First-principles data

- triclinic TiSn₂SiO₈ (P1̄): MACE-MPA-0 (machine-learned potential) formation energy per atom -2.3 eV/atom
- ordered MnSe₀.₅Te₀.₅, freestanding sheet: PBEsol (remark: not the ground state; doubtful) work function φ 4.5 eV
- TeSO6 (R-3), at 1.5 GPa: PBE V/N 10 Å3/atom
- tetragonal Rb₃PtO₂ (rubidium platinum oxide) (P4₂/mnm): LAK calculated band gap 0.0 eV
- monoclinic SnSi₃CGe₃ (Cm): PBE V/N 20 Å3/atom
- rhombohedral Sn₃Si₄Ge₇ (R3m), -1.6% biaxial strain in the (0001) plane: PET-MAD-S 1.6 (machine-learned potential) V/N 24 Å3/atom
- WMoN2 (P-6m2), +3.6% shear strain between [1-100] and [0001]: PET-OMAD-S (machine-learned potential) strain energy 12.01 meV per atom, τ 10.70 GPa
- SnSiO4 (I-4m2): LDA calculated band gap 2.1 eV
- orthorhombic bismuth tantalate (BiTaO₄) (Cmmm): HSE06@PBE calculated band gap 3.1 eV [measured: BiTaO4 (phase not stated): band gap = 2.7 eV]
- hexagonal bismuth bromide (BiBr₃) (P6₃/m): BLYP (remark: doubtful: it relaxed to a cell whose proportions differ from the given one's by over 8%) V/N 51 Å3/atom [measured: BiBr3 (C2/m): volume = 36.37 Å³/atom (diffraction)]
- β′-AgZn (Pm-3m): PBEsol (remark: without LO-TO splitting) highest Γ-point phonon frequency 175 cm^-1
- B1 zinc oxide, +4.5% shear strain between [110] and [001]: PBE softest optical mode frequency at q = 0 (negative if unstable) 203.3 cm^-1, average high-frequency dielectric constant 5.560, long-wavelength refractive index n_∞ averaged over polarisation directions 2.358 [measured: unstrained ZnO (wurtzite, P63mc): electronic permittivity = 3.7 (298 K); unstrained ZnO (zincite, P63mc): refractive index = 2.013 (at 589 nm)]
- pyrochlore AgTaO3 (Fd-3m), -1.2% biaxial strain in the (110) plane: PBE (remark: doubtful) hole effective mass (harmonic mean over directions) 1.101 mₑ
- trigonal ordered In₀.₅Ga₀.₅N (P3m1), +1.5% biaxial strain in the (0001) plane: PBEsol strain perpendicular to the (0001) plane -0.904 %
- Pt2PdNiSi4 (Pm), at 4 GPa: PBE density of electronic states g(E) within roughly 0.2 eV on either side of the Fermi level 0.274 states/eV per atom
- tetragonal ordered AlAs₀.₅Sb₀.₅ (P4/mmm), at 4 GPa: r²SCAN V/N 20 Å3/atom
- orthorhombic Pb₄Sn₂Bi₂O₁₃ (lead tin bismuth oxide) (Imm2): PBEsol density ρ 8.855 g/cm^3, average nearest-neighbor distance ⟨d_NN⟩ 2.145 Å, a-axis lattice constant 7.599 Å, unit-cell parameter b 7.720 Å, c-axis lattice parameter 10.82 Å, mean distance between the bismuth site and the 6 closest atoms 2.111 Å
- YSc2AlN4 (Cm), +1.5% biaxial strain in the (100) plane, other dimensions held: r²SCAN hole effective mass (harmonic mean over directions) 0.474 mₑ, strain energy 7.110 meV per atom, average in-plane normal stress (+ tensile, − compressive) 6.652 GPa
- rhombohedral CoAl₂B₆ (cobalt aluminum boride) (R3̄m): MACE-MPA-0 (machine-learned potential) (remark: not the ground state) V/N 8 Å3/atom
- sphalerite (zinc sulfide): r²SCAN+D4 calculated band gap 2.8 eV [measured: band gap = 3.85 eV (zincblende, 19 K, measured value quoted from literature)]
- Ni2GeSi (P21/m): PBE density of electronic states g(E) within roughly 0.4 eV on either side of the Fermi level 0.284 states/eV per atom
- hexagonal Fe₂OS (P6̄m2), at 10 GPa: PET-OMat-S (machine-learned potential) V/N 13 Å3/atom
- orthorhombic ordered In₀.₅Al₀.₅P₀.₇₅Sb₀.₂₅ (Amm2), Ima2 order: PW91 hole effective mass (harmonic mean over directions) 0.190 mₑ
- orthorhombic TiVO₄ (titanium vanadium oxide) (Imm2): PBE (remark: doubtful: differences from other cells or methods may come from unequal k-meshes, smearings or other settings) spin polarization near E_F 94.67 %